PbLi$_{2}$O$_{2}$ (C2/c) was studied in GGA-PBE (remark: doubtful), where its harmonic mean of the directional hole effective masses equals 1.546 m_e. NbLuSe$_{4}$ (P$\bar{6}$m2) (under biaxial strain of -0.5% in the (0001) plane) was studied in PBE+D3(BJ), where its average volume per atom equals 23.2 Å³/atom. Ti$_{2}$ZrSr$_{3}$O$_{9}$ (P4/mmm) (under biaxial strain of -3% in the (001) plane) was studied in GGA-PBE, where its average volume per atom equals 12.5 Å³/atom. Within PBE+D3(BJ), AlB$_{5}$N$_{6}$ (R32) (under biaxial strain of -1% in the (0001) plane) is found to have a harmonic mean of the directional hole effective masses of 0.993 m_e, a strain energy E$_{s}$ of 6.194 meV atom⁻¹ and a ⟨σ$_{∥}$⟩ (tension positive) of -10.50 GPa. Within GGA-PBE, Ni$_{2}$CoFeB$_{4}$ (Pm) is found to have an average volume per atom of 7.9 Å³/atom. TaLaBa$_{2}$O$_{6}$ (C2/m) (+2% biaxial strain in (001), no Poisson relaxation) was studied in GGA-PBEsol, where its calculated minimum vertical band gap equals 3.608 eV. Within GGA-PBEsol, ordered W$_{0.5}$Mo$_{0.5}$O$_{3}$ (Amm2) (under an applied pressure of 4.5 GPa) (remark: doubtful) is found to have a harmonic mean of the directional hole effective masses of 1.572 m_e. Within GGA-PBE, MnKP (P4/nmm) (under biaxial strain of -3% in the (001) plane) (remark: not the ground state) is found to have an ε$_{⊥}$ (normal to the (001) plane) of 2.585 %. Sc$_{4}$YN$_{5}$ (I4/m) was studied in LDA, where its average volume per atom equals 11.5 Å³/atom. Within PBE+D3, In2PI (R3m) (at 0.5 GPa) (remark: doubtful) is found to have an electron effective mass m* of 0.39 m_e. Within LDA, AgSbI$_{4}$ (P3m1) is found to have a modulus of rigidity (Hill average) of 7.41 GPa, a Young's modulus (Voigt–Reuss–Hill average) of 20.76 GPa, a second-order elastic constant C$_{11}$ of 39.95 GPa, a second-order elastic constant C$_{12}$ of 29.49 GPa, a second-order elastic constant C$_{13}$ of 30.44 GPa and a second-order elastic constant C$_{33}$ of 58.18 GPa. Al$_{4}$P$_{2}$AsSb (Cm) was studied in GGA-PBEsol, where its polycrystalline transverse sound velocity equals 3.430 km s⁻¹ and its Debye temperature from elastic constants equals 399.9 K. rutile TiO2 (P42/mnm) (at 6 GPa) was studied in GGA-PBE, where its volume strain ε$_{V}$ equals -2.718 %. Within GGA-PBEsol, Ru$_{3}$Pt (R$\bar{3}$m) (uniaxial strain ε = -4.5% along [1$\bar{1}$00]) is found to have a unit cell dimension c of 26.68 angstrom, a ρ of 15.35 g/cc, a mean distance to the closest neighbouring atom of 2.606 angstrom, a shortest Pt nearest-neighbour distance of 2.606 angstrom, a distance from Pt to its farthest first-shell neighbor of 2.771 angstrom and an average transverse strain of 1.253 %. SnPb$_{3}$S$_{4}$ (P4/mmm) (+2.4% biaxial strain in (110), no Poisson relaxation) was studied in GGA-PBEsol (remark: doubtful: the k-mesh, or the interpolation on it, may be too coarse), where its mean distance to the closest neighbouring atom equals 2.930 angstrom, its shortest Pb nearest-neighbour distance equals 2.930 angstrom and its distance from Pb to its farthest first-shell neighbor equals 3.071 angstrom. dhcp Mg (P6$_{3}$/mmc) (P63/mmc symmetry prior to optimization) was studied in revPBE, where its calculated bandgap energy equals 0.00 eV. In the lab, Mg (phase not stated) shows a band gap of 0 eV (a metal, no gap). Within rev-vdW-DF2, Sn$_{4}$C$_{3}$Ge (P3m1) (under biaxial strain of -2.4% in the (11$\bar{2}$0) plane) is found to have an average volume per atom of 18.5 Å³/atom. Within MACE-MPA-0 (machine-learned potential), PbSb2O6-type CaSb2O6 (P-31m) is found to have an average volume per atom of 13.9 Å³/atom. As measured, it has a volume of 13.27 Å³/atom (294 K, diffraction). ordered MgS$_{0.5}$Se$_{0.5}$ (R3m) was studied in PBE+D3, where its calculated bandgap energy equals 2.78 eV. Within PET-MAD-S 1.6 (machine-learned potential), Al$_{2}$Ga$_{3}$BiN$_{6}$ (P3m1) is found to have a modulus of rigidity (Hill average) of 46.14 GPa, a Young's modulus (Voigt–Reuss–Hill average) of 126.7 GPa, a second-order elastic constant C$_{11}$ of 322.6 GPa, a second-order elastic constant C$_{12}$ of 114.3 GPa, a second-order elastic constant C$_{13}$ of 79.49 GPa and a second-order elastic constant C$_{33}$ of 305.9 GPa. Within GGA-PBE, B$_{7}$N$_{6}$Sb (I$\bar{4}$m2) is found to have a DOS near E$_{F}$ (about ±0.4 eV) of 0.073 states/eV per atom. Within GGA-PBEsol, layered MnLi$_{2}$O$_{3}$ (uniaxial strain ε = +0.75% along [100]) (remark: not the ground state) is found to have a max. atomic spin moment m$_{s}$ of 2.415 μ_B, a strain energy E$_{s}$ of 0.382 meV atom⁻¹ and a uniaxial tensile stress (negative in compression) of 2.005 GPa. Experimentally, unstrained MnLi2O3 (C2/m) has an ordered moment of 2.296 μB (single crystal, for Mn, 10 K, single-crystal neutron diffraction). Ta2Nb3P5 (C2/m) was studied in SevenNet-l3i5 (machine-learned potential), where its average volume per atom equals 16.3 Å³/atom. Within GGA-PBE, ordered Ge$_{0.5}$Si$_{0.5}$O$_{2}$ (C222$_{1}$) is found to have an average volume per atom of 15.3 Å³/atom.